DFT results

[PBEsol] Hf4Al2CN (P-3m1), (11-20) surface, 8.0 Å film: electronic density of states near the Fermi level (within about 0.2 eV) = 0.607 states/eV per atom
[r2SCAN] beta-Mn2V2O7 (C2/m), Fe substituting for Mn, 1 in 6 (remark: not the ground state; doubtful: the moment doesn't fit the electron count, so bands are partly filled on this k-mesh): M_tot per cell = 29.27 Bohr magnetons, maximum local spin moment = 3.972 Bohr magnetons
[PBE] (010)-oriented Ge₂Sb₂Se₅ surface (Cm), 5.6 Å film: electron affinity (EA) = 3.46 eV
[PET-OMat-S (machine-learned potential)] ordered Ta₀.₅Nb₀.₅As₀.₅P₀.₅ (Imm2): G_VRH = 99.93 GPa, Young's modulus E in the Hill approximation = 253.3 GPa
[PBEsol] (001)-oriented FeSi-type BeAu surface, 7.0 Å film: electronic density of states near the Fermi level (within about 0.2 eV) = 0.310 states/eV per atom
[rSCAN] aluminum nitride (Fm3̄m): theoretical Eg = 5.45 eV [observed: AlN (phase not stated): band gap = 6.2 eV (298 K, second group's measurement, ±0.1 eV, optical absorption)]
[r2SCANh] pyrochlore lanthanum dititanate: theoretical largest gap near EF = 4.054 eV, theoretical energy separation between the highest filled and lowest empty states = 4.054 eV [observed: La2Ti2O7 (monoclinic perovskite, P21): band gap = 3.8 eV]
[HSE06@PBE] (112̄0)-oriented ordered Ge₀.₅Si₀.₅C surface (R3m), 6.3 Å film, hydrogen-capped: ionization energy = 5.47 eV
[r2SCAN] LaCu2Si2 (I4/mmm), As substituting for Si, 1 in 10: electronic density of states near the Fermi level (within about 0.4 eV) = 0.222 states/eV per atom
[PBE] (110)-oriented niobium nitride surface (I4₁md), 7.2 Å film: specific surface energy = 2.72 J/m^2
[PBE] AuRb₃O₂ (R3̄c): unit-cell edge length a = 8.343 Å, cell length c = 15.71 Å
[MACE-MPA-0 (machine-learned potential)] europium sulfide (Fm3̄m): atomic volume = 25.1 Å³ per atom [observed: volume = 26.58 Å³/atom (diffraction)]
[SevenNet-0 (machine-learned potential)] Pd₃CoSi₈ (Pmmm): maximum zone-centre phonon frequency ω_max of the modelled cell = 385.9 cm^-1
[PBE] (0001)-oriented C40 tantalum disilicide surface, 8.7 Å film: electronic density of states near the Fermi level (within about 0.2 eV) = 0.755 states/eV per atom
[r2SCAN+D3(BJ)] PtZrS₂Se₂ (Pm), freestanding sheet, 2 layers (remark: doubtful): electron affinity (EA) = 5.50 eV
[PBEsol] Ga₉In₂AlN₁₂ (Cm): average distance from In to its 4 nearest neighbors = 2.112 Å, average distance from Al to its 4 nearest neighbors = 1.886 Å
[RPBE] (110)-oriented ordered CdS₀.₅Se₀.₅ surface (P4/mmm), 5.5 Å film: ionization energy = 5.14 eV
[RPBE+D3] (001)-oriented B1 magnesium sulfide surface, 5.2 Å film: electron affinity (EA) = 2.28 eV
[PBE] TaPb2SiGe4 (P-42m): atomic volume = 28.1 Å³ per atom
[PW91] (001)-oriented Mo₂WSi₆ surface (C222), 19.7 Å film: vacuum work function = 4.23 eV
[LDA] BiSbTe₂Se (R3m), freestanding sheet, 3 layers: cleavage energy Ecl = 0.38 J/m^2
[PW91] BiIn₇Ag₄ (Amm2): E_form = -0.02 eV/atom
[PBEsol] Al₆InP₅As₂ (Imm2), neutral antisite P on the As sublattice (next to 2 Al and 2 In), 28-atom cell: average displacement of first-nearest-neighbor atoms away from the defect site = -0.060 Å, max. displacement of host atoms = 0.064 Å
[r2SCAN] (101̄0)-oriented wurtzite aluminum arsenide surface, 10.4 Å film: specific surface energy = 0.76 J/m^2